DFT results

Sr2MoO5 (C2/m) / r2SCAN shifted to the HSE06 gap / RI (long-wavelength limit) 1.87 / ion-clamped dielectric constant 3.51 / refractive index at a wavelength of 589 nm 1.92 / birefringence Δn at long wavelengths 0.050 / birefringence at 589 nm 0.056 / Abbe value 28
silver trifluoride (AgF₃) (Im3̄, #204) / r2SCAN shifted to the HSE06 gap / RI (long-wavelength limit) 3.20 / ion-clamped dielectric constant 10.2 / refractive index at a wavelength of 589 nm 5.39 / direct-transition absorption onset at α = 1 × 10⁴ cm⁻¹ 2.32 eV / calculated absorption onset energy minus bandgap 0.31 eV / direct-transition absorption onset at α = 10 × 10⁴ cm⁻¹ 2.32 eV
C₆H₁₀EuN₃O₁₁P₂ (C2/c, #15) / r2SCAN+rVV10 shifted to the HSE06 gap / RI (long-wavelength limit) 1.62 / ion-clamped dielectric constant 2.62 / refractive index at a wavelength of 589 nm 1.64 / birefringence Δn at long wavelengths 0.090 / birefringence at 589 nm 0.089 / Abbe value 21
SnNa₂GeCl₆ (R3, #146) / r2SCAN+rVV10 shifted to the HSE06 gap / RI (long-wavelength limit) 1.83 / ion-clamped dielectric constant 3.34 / refractive index at a wavelength of 589 nm 1.88 / birefringence Δn at long wavelengths 0.017 / birefringence at 589 nm 0.022 / Abbe value 21
K2NbBr4Cl2 (C2/m) / r2SCAN+rVV10 shifted to the HSE06 gap / RI (long-wavelength limit) 1.93 / ion-clamped dielectric constant 3.73 / refractive index at a wavelength of 589 nm 2.00 / birefringence Δn at long wavelengths 0.014 / birefringence at 589 nm 0.031 / direct-transition absorption onset at α = 1 × 10⁴ cm⁻¹ 1.88 eV
AgRb₂F₆ (C2/m, #12) / r2SCAN shifted to the HSE06 gap / RI (long-wavelength limit) 1.75 / ion-clamped dielectric constant 3.08 / refractive index at a wavelength of 589 nm 1.86 / birefringence Δn at long wavelengths 0.120 / birefringence at 589 nm 0.222 / direct-transition absorption onset at α = 1 × 10⁴ cm⁻¹ 2.50 eV
PaLa₂NaSe₆ (R3, #146) / r2SCAN+rVV10 shifted to the HSE06 gap / RI (long-wavelength limit) 2.44 / ion-clamped dielectric constant 5.96 / refractive index at a wavelength of 589 nm 2.64 / birefringence Δn at long wavelengths 0.022 / birefringence at 589 nm 0.018 / Abbe value 8.4
C₁₂H₈ClFN₄O₇ (P1̄, #2) / r2SCAN+rVV10 shifted to the HSE06 gap / RI (long-wavelength limit) 1.88 / ion-clamped dielectric constant 3.54 / refractive index at a wavelength of 589 nm 1.99 / birefringence Δn at long wavelengths 0.577 / birefringence at 589 nm 0.698 / Abbe value 8.5
BaSn2O3 (Pca21) / r2SCAN+rVV10 shifted to the HSE06 gap / RI (long-wavelength limit) 2.48 / ion-clamped dielectric constant 6.13 / refractive index at a wavelength of 589 nm 3.07 / birefringence Δn at long wavelengths 0.259 / birefringence at 589 nm 0.986 / direct-transition absorption onset at α = 1 × 10⁴ cm⁻¹ 1.99 eV
RhCaBa₃O₆ (R3̄c, #167) / r2SCAN shifted to the HSE06 gap / RI (long-wavelength limit) 2.24 / ion-clamped dielectric constant 5.02 / refractive index at a wavelength of 589 nm 1.65 / birefringence Δn at long wavelengths 0.159 / birefringence at 589 nm 0.520 / direct-transition absorption onset at α = 1 × 10⁴ cm⁻¹ 1.67 eV
FeCaOSe (Pnma, #62) / r2SCAN shifted to the HSE06 gap / RI (long-wavelength limit) 2.19 / ion-clamped dielectric constant 4.79 / refractive index at a wavelength of 589 nm 2.28 / birefringence Δn at long wavelengths 0.118 / birefringence at 589 nm 0.152 / Abbe value 15
Ca4BiNSe (Cmcm) / r2SCAN+rVV10 shifted to the HSE06 gap / RI (long-wavelength limit) 2.66 / ion-clamped dielectric constant 7.06 / refractive index at a wavelength of 589 nm 3.12 / birefringence Δn at long wavelengths 0.078 / birefringence at 589 nm 0.223 / direct-transition absorption onset at α = 1 × 10⁴ cm⁻¹ 1.83 eV
AgYOTe (P4/nmm, #129) / r2SCAN shifted to the HSE06 gap / RI (long-wavelength limit) 2.78 / ion-clamped dielectric constant 7.71 / refractive index at a wavelength of 589 nm 3.11 / birefringence Δn at long wavelengths 0.084 / birefringence at 589 nm 0.003 / direct-transition absorption onset at α = 1 × 10⁴ cm⁻¹ 2.23 eV
C19H13BrO3S (P-1) / r2SCAN+rVV10 shifted to the HSE06 gap / RI (long-wavelength limit) 1.89 / ion-clamped dielectric constant 3.55 / refractive index at a wavelength of 589 nm 1.96 / birefringence Δn at long wavelengths 0.417 / birefringence at 589 nm 0.498 / Abbe value 15
AlNaOSe (Pmc2₁, #26) / r2SCAN shifted to the HSE06 gap / RI (long-wavelength limit) 1.87 / ion-clamped dielectric constant 3.50 / refractive index at a wavelength of 589 nm 1.92 / birefringence Δn at long wavelengths 0.184 / birefringence at 589 nm 0.212 / Abbe value 24
Y2Ti2O5S2 (I4/mmm) / r2SCAN shifted to the HSE06 gap / RI (long-wavelength limit) 2.38 / ion-clamped dielectric constant 5.65 / refractive index at a wavelength of 589 nm 2.50 / birefringence Δn at long wavelengths 0.041 / birefringence at 589 nm 0.059 / direct-transition absorption onset at α = 1 × 10⁴ cm⁻¹ 2.80 eV
Mg₄CsSb₃ (P4/mmm, #123) / r2SCAN+rVV10 shifted to the HSE06 gap / RI (long-wavelength limit) 2.86 / ion-clamped dielectric constant 8.20 / refractive index at a wavelength of 589 nm 3.32 / birefringence Δn at long wavelengths 0.001 / birefringence at 589 nm 0.026 / direct-transition absorption onset at α = 1 × 10⁴ cm⁻¹ 2.48 eV
thallium hexachlorostannate (Tl₂SnCl₆) (Fm3̄m, #225) / r2SCAN+rVV10 shifted to the HSE06 gap / RI (long-wavelength limit) 1.97 / ion-clamped dielectric constant 3.88 / refractive index at a wavelength of 589 nm 2.02 / Abbe value 28 / direct-transition absorption onset at α = 1 × 10⁴ cm⁻¹ 4.37 eV / calculated absorption onset energy minus bandgap 0.90 eV; vs observed: refractive index 1.886 (powder, at 589 nm, grain immersion in white light)
C₁₄H₁₂O₂S₂ (P1̄, #2) / r2SCAN+rVV10 shifted to the HSE06 gap / RI (long-wavelength limit) 1.86 / ion-clamped dielectric constant 3.46 / refractive index at a wavelength of 589 nm 1.91 / birefringence Δn at long wavelengths 0.225 / birefringence at 589 nm 0.250 / Abbe value 23
Bi₉LaBa₁₀O₃₀ (P1̄, #2) / r2SCAN shifted to the HSE06 gap / RI (long-wavelength limit) 2.58 / ion-clamped dielectric constant 6.66 / refractive index at a wavelength of 589 nm 2.62 / birefringence Δn at long wavelengths 0.071 / birefringence at 589 nm 0.513 / direct-transition absorption onset at α = 1 × 10⁴ cm⁻¹ 1.56 eV
C₂₂H₃₀MnN₁₂O₈ (P1̄, #2) / r2SCAN+rVV10 shifted to the HSE06 gap / RI (long-wavelength limit) 1.68 / ion-clamped dielectric constant 2.83 / refractive index at a wavelength of 589 nm 1.71 / birefringence Δn at long wavelengths 0.242 / birefringence at 589 nm 0.258 / Abbe value 35
OsInBa₂O₆ (Fm3̄m, #225) / r2SCAN shifted to the HSE06 gap / RI (long-wavelength limit) 2.19 / ion-clamped dielectric constant 4.82 / refractive index at a wavelength of 589 nm 2.30 / direct-transition absorption onset at α = 1 × 10⁴ cm⁻¹ 2.89 eV / calculated absorption onset energy minus bandgap 0.48 eV / direct-transition absorption onset at α = 10 × 10⁴ cm⁻¹ 3.00 eV
AlCuBi₂S₅ (Cmc2₁, #36) / r2SCAN shifted to the HSE06 gap / RI (long-wavelength limit) 3.01 / ion-clamped dielectric constant 9.07 / refractive index at a wavelength of 589 nm 3.43 / birefringence Δn at long wavelengths 0.140 / birefringence at 589 nm 0.206 / direct-transition absorption onset at α = 1 × 10⁴ cm⁻¹ 1.89 eV
C₃₂H₂₆F₁₀N₂O₄ (P1̄, #2) / r2SCAN+rVV10 shifted to the HSE06 gap / RI (long-wavelength limit) 1.68 / ion-clamped dielectric constant 2.83 / refractive index at a wavelength of 589 nm 1.72 / birefringence Δn at long wavelengths 0.273 / birefringence at 589 nm 0.304 / Abbe value 27
MgSrRaP₂ (Cmc2₁, #36) / r2SCAN+rVV10 shifted to the HSE06 gap / RI (long-wavelength limit) 2.70 / ion-clamped dielectric constant 7.30 / refractive index at a wavelength of 589 nm 3.14 / birefringence Δn at long wavelengths 0.043 / birefringence at 589 nm 0.099 / direct-transition absorption onset at α = 1 × 10⁴ cm⁻¹ 1.90 eV
NaLiSnSe2 (C2/m) / r2SCAN+rVV10 shifted to the HSE06 gap / RI (long-wavelength limit) 2.52 / ion-clamped dielectric constant 6.37 / refractive index at a wavelength of 589 nm 2.87 / birefringence Δn at long wavelengths 0.170 / birefringence at 589 nm 0.252 / direct-transition absorption onset at α = 1 × 10⁴ cm⁻¹ 1.93 eV
ZnYNaCl₆ (P3̄1c, #163) / r2SCAN+rVV10 shifted to the HSE06 gap / RI (long-wavelength limit) 1.75 / ion-clamped dielectric constant 3.07 / refractive index at a wavelength of 589 nm 1.78 / birefringence Δn at long wavelengths 0.028 / birefringence at 589 nm 0.031 / Abbe value 41
CuCs₂Cl₃F (Immm, #71) / r2SCAN+rVV10 shifted to the HSE06 gap / RI (long-wavelength limit) 1.82 / ion-clamped dielectric constant 3.32 / refractive index at a wavelength of 589 nm 1.94 / birefringence Δn at long wavelengths 0.464 / birefringence at 589 nm 0.704 / direct-transition absorption onset at α = 1 × 10⁴ cm⁻¹ 3.01 eV
Mo₂BiLiO₈ (I4̄, #82) / r2SCAN shifted to the HSE06 gap / RI (long-wavelength limit) 2.28 / ion-clamped dielectric constant 5.22 / refractive index at a wavelength of 589 nm 2.38 / birefringence Δn at long wavelengths 0.097 / birefringence at 589 nm 0.119 / Abbe value 18
AuY₃S₆ (P1̄, #2) / r2SCAN shifted to the HSE06 gap / RI (long-wavelength limit) 2.74 / ion-clamped dielectric constant 7.53 / refractive index at a wavelength of 589 nm 3.36 / birefringence Δn at long wavelengths 0.595 / birefringence at 589 nm 1.261 / direct-transition absorption onset at α = 1 × 10⁴ cm⁻¹ 1.64 eV
Fr2RbAsF6 (Fm-3m) / r2SCAN shifted to the HSE06 gap / RI (long-wavelength limit) 1.62 / ion-clamped dielectric constant 2.62 / refractive index at a wavelength of 589 nm 1.64 / Abbe value 44 / direct-transition absorption onset at α = 1 × 10⁴ cm⁻¹ 5.91 eV / calculated absorption onset energy minus bandgap 0.20 eV
Fr₃Cl₂F (P3̄m1, #164) / r2SCAN+rVV10 shifted to the HSE06 gap / RI (long-wavelength limit) 1.63 / ion-clamped dielectric constant 2.66 / refractive index at a wavelength of 589 nm 1.65 / birefringence Δn at long wavelengths 0.013 / birefringence at 589 nm 0.014 / Abbe value 50